DFT results

Formula	Symmetry	System	experimental value	Theory	Remark	Result
Ti2Rh	#139	-1.5% uniaxial strain along [001]	-	HSE06	-	density of states within about 0.2 eV of the Fermi level 0.312 states/eV per atom; mean Fermi velocity 5.605 10⁵ m/s; energy relative to the unstrained cell 2.377 meV/atom; uniaxial stress, positive in tension -3.323 GPa
In7P4As3	#160	R3m order with 14% unlike pairs	-	PBEsol	doubtful: the gap is so narrow that the bands may be crossed or inverted	calculated smallest direct gap 0.015 eV
Ta5Mo	#65	at 8 GPa	-	EAM (force field)	-	volume 16.9 Å³/atom
Sr4GaSi3	#25	+1% uniaxial strain along [001]	-	r2SCAN	-	volume 28.8 Å³/atom
CO2	#167	at 1 GPa	CO2 (solid, Pa-3) at ambient pressure: refractive index 1.41 (at 589 nm)	r²SCAN+D3(BJ)	-	onset of strong absorption (10 per μm) 8.292 eV; reflectance at 589 nm 5.098 %; refractive index at 589 nm 1.583; extinction coefficient at 589 nm 0.000; refractive index at 193 nm 1.822; extinction coefficient at 193 nm 0.000
Ti3AlC2 MAX phase	-	+3% shear strain between [1-100] and [0001]	-	r²SCAN+D3(BJ)	-	density of states within about 0.4 eV of the Fermi level 0.295 states/eV per atom; energy relative to the unstrained cell 4.726 meV/atom; shear stress 4.045 GPa
Ba2GaNbO6	#225	-	-	MACE-MPA-0+D3(BJ) (machine-learned potential)	-	volume 13.3 Å³/atom
Ag2TiN2	P-3m1	-	-	r²SCAN+SOC	-	density of states within about 0.2 eV of the Fermi level 0.238 states/eV per atom
wurtzstannite Cu2ZnGeS4	-	-	band gap 2.04 eV (orthorhombic)	PBEsol	-	calculated band gap 0.53 eV
Sn3Si3N8	#146	-	-	PBEsol	-	volume 12.1 Å³/atom
Ti6HfAl	#187	-	-	RPA@r²SCAN	-	energy of formation -0.07 eV/atom
Au2AsSe	#166	on the lattice of Au2SbSe	-	HSE06	-	calculated band gap 0.00 eV
In7Te10	#155	-	volume 35.52 Å³/atom (diffraction)	SevenNet-l3i5 (machine-learned potential)	-	volume 39.7 Å³/atom
Nb3Ru3Ga2	R3m	-	-	r²SCAN-L	-	calculated band gap 0.00 eV
Mg2Zr2Mn	#139	-3% uniaxial strain along [110], other dimensions held	-	vdW-DF	-	density of states within about 0.2 eV of the Fermi level 0.764 states/eV per atom
Zn2SiO4 phase II	-	-	Zn2SiO4 (willemite, R-3): band gap 5.4 eV	LDA	-	calculated band gap 2.74 eV